At the DFT (r2SCAN) level, ordered NbSe0.5S0.5 in No. 25 (superlattice with 2/2 periodicity) shows a mean distance from Se to its 6 nearest neighbours of 2.622 Å.
According to HSE12s, a nanosheet of zinc tin oxide ZnSnO3 (parallel-stacked bilayer with O directly above non-interfacial O) (remark: doubtful) has an electron affinity of 6.02 eV.
At the DFT (r2SCAN) level, AgMoNbRu4Ti in No. 123 (superlattice with 1/1 periodicity) shows a volume of 15.1 Å³/atom.
At the DFT (r2SCAN) level, intermetallic Mo2RhCu5 in No. 38 shows an energy of formation of 0.26 eV/atom.
According to DFT (r2SCAN), intermetallic Ti3Sn in No. 59 has an energy of formation of -0.32 eV/atom.
At the SCAN+rVV10 level, Hf3Zr3N2 in R32 (1 + 1 superlattice) (remark: doubtful: it includes the strain energy of another functional's geometry) shows an energy of formation of -1.08 eV/atom.
At the hybrid DFT (HSE06) level, TaNbFe in Fmmm shows an energy of formation of 0.36 eV/atom.
At the PET-OMat-S (machine-learned potential) level, the gold gallium selenide Au3GaSe4 in No. 121 shows an elastic constant C44 of 20.87 GPa, a highest zone-centre vibration of the computed cell of 208.6 cm⁻¹, a Poisson's ratio (Hill average) of 0.399, a longitudinal speed of sound in a polycrystal of 3.254 km/s, a transverse speed of sound in a polycrystal of 1.332 km/s and an elastic Debye temperature of 152.0 K.
According to DFT (LDA), LaRhIn2 in Cmcm has a density of states within about 0.4 eV of the Fermi level of 0.478 states/eV per atom.
At the MN15-L level, BiCs2S4Sb in No. 160 (superlattice with 1/1 periodicity) shows a mean electron mass of 0.29 m_e.
At the hybrid DFT (HSE06) level, ordered InAs0.5P0.5 in No. 129 (superlattice with 2/2 periodicity) shows a density of states within about 0.4 eV of the Fermi level of 0.412 states/eV per atom.
According to PET-MAD-S 1.6 (machine-learned potential), ordered AlAs0.5P0.5 in No. 187 (superlattice with 3/3 periodicity) has a volume of 17.1 Å³/atom.
At the HSEsol level, intermetallic Ti2Al3Pt3 in No. 166 (superlattice with 2/2 periodicity) shows a calculated band gap of 0.00 eV.
According to SOGGA11, Ni2B in I4/mcm has an energy of formation of -0.18 eV/atom. In experiments on it, the formation enthalpy is -63.8 kJ/mol (tetragonal, 298 K).
According to RPA@r2SCAN, GaO4P in No. 82 has an energy of formation of -2.28 eV/atom. Experimentally, GaO4P (trigonal, P3121) has a formation enthalpy of -1413 kJ/mol, or -2.441 eV/atom.
At the hybrid DFT (HSE06) level, CdGeP2 in No. 160 shows a calculated band gap of 0.00 eV. As measured, CdGeP2 (I-42d) has a band gap of 1.8 eV.
According to MACE-MPA-0 (machine-learned potential), intermetallic Mn2Cu5Ni5 in No. 25 (superlattice with 1/1 periodicity) (remark: not the ground state) has an energy of formation of 0.03 eV/atom.
At the DFT-PBEsol level, MnO2SSeSr2Zn in No. 156 (superlattice with 2/2 periodicity) shows a reflectance at 589 nm of 19.20 %, a refractive index at 589 nm of 2.556, an extinction coefficient at 589 nm of 0.087, a refractive index at 193 nm of 2.234 and an extinction coefficient at 193 nm of 1.427.
According to DFT-PBEsol, intermetallic CuIrAl10 in No. 47 (superlattice with 2/2 periodicity) has a density of states within about 0.4 eV of the Fermi level of 0.345 states/eV per atom.
At the DFT-PBEsol level, the scandium niobium oxide ScNbO4 in No. 18 shows a transverse speed of sound in a polycrystal of 4.001 km/s and an elastic Debye temperature of 589.5 K.
At the TM level, Hf2CrZn in P4/mmm (remark: doubtful: it includes the strain energy of another functional's geometry) shows an energy of formation of -0.06 eV/atom.
At the DFT-PBEsol level, intermetallic W6SnPb in No. 210 (superlattice with 2/2 periodicity) shows a reflectance at 589 nm of 54.84 %, a refractive index at 589 nm of 4.332, an extinction coefficient at 589 nm of 3.153, a refractive index at 193 nm of 1.882 and an extinction coefficient at 193 nm of 2.266.
According to DFT (r2SCAN), intermetallic CoFeAl4 in No. 123 (remark: doubtful) has an elastic constant C11 of 121.4 GPa, an elastic constant C12 of 138.9 GPa, an elastic constant C13 of 105.7 GPa, an elastic constant C33 of 213.6 GPa, an elastic constant C44 of 173.3 GPa and a highest zone-centre vibration of the computed cell of 477.8 cm⁻¹.
According to PET-OMAD-S (machine-learned potential), the tin antimonide SnSb in No. 53 (superlattice with 2/2 periodicity) has a volume of 27.6 Å³/atom. When SnSb (Fm-3m) is measured, the volume is 28.79 Å³/atom (diffraction).